HSE06@PBE gives SnGe2Si3N8 (space group C2/m) (+3.6% strain along [100], no Poisson relaxation) a calculated smallest valence-to-conduction band gap at the same k-point of 2.184 eV.
GLLB-SC gives Pb2ZrTiO6 (space group P4mm) a calculated smallest valence-to-conduction band gap at the same k-point of 3.592 eV.
Measurements on unstrained ZrO2 (monoclinic, P21/c) find a smallest direct gap of 5.3 eV (electron energy loss spectroscopy). HSE06@PBE predicts that polar orthorhombic zirconium dioxide ((100) plane strained biaxially by +1%) has a calculated smallest valence-to-conduction band gap at the same k-point of 5.993 eV.
GW (G0W0 from PBE) gives tetragonal PTO (+2.4% strain applied along the [100] axis) a calculated smallest valence-to-conduction band gap at the same k-point of 4.396 eV.
PBE+D3(BJ) gives SnPbSi2O8 (space group Imm2) (at 5 GPa) a calculated smallest valence-to-conduction band gap at the same k-point of 1.448 eV.
LDA gives Cs2GeSe3 (space group C2/m) a calculated smallest valence-to-conduction band gap at the same k-point of 1.650 eV.
Experiment gives SnO (P4/nmm) a smallest direct gap of 2.5 eV. rev-vdW-DF2 gives SnO (space group Cmc21) a calculated smallest valence-to-conduction band gap at the same k-point of 1.668 eV.
GFN1-xTB (tight binding) gives Ge3Si11 (space group Imm2) (-1.5% uniaxial strain along [100]) a calculated smallest valence-to-conduction band gap at the same k-point of 0.361 eV.
PBE predicts that Al3PAs2 (space group I-4m2) has a calculated smallest valence-to-conduction band gap at the same k-point of 1.841 eV.
GW (G0W0 from LDA) gives portlandite (CaH2O2) (+1.5% biaxial strain in (0001), no Poisson relaxation) a calculated smallest valence-to-conduction band gap at the same k-point of 6.820 eV.
HSE06@PBE predicts that Y3Si6N11 (space group P4bm) (at 3 GPa) has a calculated smallest valence-to-conduction band gap at the same k-point of 4.495 eV.
When unstrained BiOCl (P4/nmm) is measured, the smallest direct gap is 3.5 eV (298 K, optical absorption). HSE06@PBE predicts that matlockite-type bismuth chloride oxide (+4.5% strain along [110], no Poisson relaxation) has a calculated smallest valence-to-conduction band gap at the same k-point of 3.743 eV.
When unstrained SrKCO3F (P-6m2) is measured, the optical gap is 6.36 eV (single crystal, UV transmission cut-off wavelength). HSE06@PBE gives SrKCO3F (space group P-6m2) (+1.5% strain applied along the [0001] axis) a calculated smallest valence-to-conduction band gap at the same k-point of 5.949 eV.
LDA predicts that HfGeO4 (hafnium germanate) (space group Cmmm) has a calculated smallest valence-to-conduction band gap at the same k-point of 1.236 eV.
HSE06 gives ZrSiC2 (space group P63mc) a calculated smallest valence-to-conduction band gap at the same k-point of 1.569 eV.
HSE06@PBE gives olivine-type CdLiPO4 (-2.25% strain applied along the [100] axis) a calculated smallest valence-to-conduction band gap at the same k-point of 5.197 eV.